When C$_{2}$H$_{8}$NO$_{2}$P (P2$_{1}$/c) is calculated with MACE-MPA-0+D3(BJ) (machine-learned potential) (remark: doubtful: it relaxed to a cell whose proportions differ from the given one's by over 8%), the formation enthalpy is -0.8 eV/atom.
We ran HISS+SOC on Sr$_{2}$Lu$_{2}$O$_{5}$ (P4/mmm) and found that its softest optical mode frequency at q = 0 (negative if unstable) is -92.06 cm⁻¹.
We ran DFT-r2SCAN on LaY$_{3}$Zn$_{3}$Ga (R$\bar{3}$m) (R$\bar{3}$m ordering, 25% unlike pairs) and found that its theoretical VBM–CBM gap is 0.0 eV.
When AgAlGeO$_{4}$ (I$\bar{4}$) (ε$_{biax}$ = +1.2% in the (001) plane) is calculated with SCAN (remark: doubtful), the hole effective mass (harmonic mean over directions) is 3.861 m_0.
We ran optB86b-vdW on cubic InN and found that its mean atomic volume is 16 Å3/atom. Measurements on InN (P63mc) find a volume of 15.39 Å³/atom (diffraction).
We ran TM on In$_{3}$Te$_{4}$ (R$\bar{3}$m) (uniaxial strain ∥ [0001]: -1.5%) and found that its theoretical VBM–CBM gap is 0.0 eV.
When Hg$_{3}$GeO$_{4}$ (P1) is calculated with r2SCAN+D3(BJ), the formation enthalpy is -0.9 eV/atom.
We ran DFT-PBEsol on Fe$_{4}$CoBi$_{4}$ (I4/m) and found that its net spin moment is 1.2 μ_B/atom.
We ran r2SCAN+D4+SOC on LiSb$_{3}$O$_{4}$Br$_{2}$ (Amm2) (ε$_{biax}$ = +1% in the (100) plane) (remark: doubtful: the result may have an error that comes from the set-up or the analysis) and found that its electron effective mass is 0.59 m_0.
We ran DFT (LDA) on K$_{4}$CdAs$_{2}$ (R$\bar{3}$m) and found that its mean atomic volume is 35 Å3/atom. As measured, K4CdAs2 (R-3m) has a volume of 38.42 Å³/atom (diffraction).
We ran GFN1-xTB (tight binding) on Pb$_{4}$MgSeTe$_{4}$ (I4/mmm) and found that its softest optical mode frequency at q = 0 (negative if unstable) is -125.1 cm⁻¹.
We ran DFT-PBEsol on Li$_{2}$ZnTi$_{3}$O$_{8}$ (P2$_{1}$3) (ε$_{biax}$ = +1.6% in the (001) plane) and found that its mean atomic volume is 10 Å3/atom.
When TaWO$_{5}$ (C2/c) is calculated with DFT-PBEsol, the electronic DOS in a window of about ±0.4 eV centered on the Fermi energy is 0.379 states/eV per atom.
When CrMo$_{2}$C$_{2}$ (R$\bar{3}$m) is calculated with SevenNet-l3i5 (machine-learned potential), the bulk modulus B$_{0}$ is 303 GPa.
When MgSc2Zr (P4/mmm) is calculated with BEEF-vdW, the mean atomic volume is 24 Å3/atom.
When ordered Ti$_{0.75}$Zr$_{0.25}$Ru (C2/m) (fixed Hf$_{3}$ZrRu$_{4}$ cell) is calculated with HSEsol, the electronic DOS in a window of about ±0.4 eV centered on the Fermi energy is 0.184 states/eV per atom.